Calculated properties

Calculations on GaAlO3 in R3, No. 146 with r²SCAN+D4 yield a calculated energy band gap of 4.77 eV. When GaAlO3 (alloy, R-3c) is measured, the band gap is 6.45 eV (film, XPS energy-loss onset).
With DFT (PBEsol), we obtain for LuScSi2O7 in C2, No. 5 (+3% (001) biaxial strain) a conduction-band effective mass of 0.98 m_e.
With DFT (r2SCAN), we obtain for Na2CdCrF7 in Ima2, No. 46 a maximum site-projected spin moment of 2.870 μ_B.
With DFT-LDA, we obtain for In3Ga2AlP6 in Cm, No. 8 (+1.5% (001) biaxial strain) a conduction-band effective mass of 0.10 m_e.
Calculations on TaNb3C2N2 in Pmm2, No. 25 (-2.25% (100) biaxial strain) with PBE+SOC yield a calculated energy band gap of 0.00 eV.
Calculations on Ru3HgC in Pm-3m, No. 221 (-2% uniaxial strain parallel to [110]) with DFT (PBE) yield an atomic volume of 13.7 A^3/atom.
Calculations on GaAl3N4 in P-4m2, No. 115 (-3.6% (110) biaxial strain) with CHGNet 0.3.0 (machine-learned potential) yield an atomic volume of 10.6 A^3/atom.
With AM05, we obtain for Mn2GaSi in Pmn21 (spins ferromagnetic) an electronic density of states near the Fermi level (within about 0.2 eV) of 0.809 states/eV per atom, a near-EF spin polarization of -28.76 % and a maximum site-projected spin moment of 2.267 μ_B.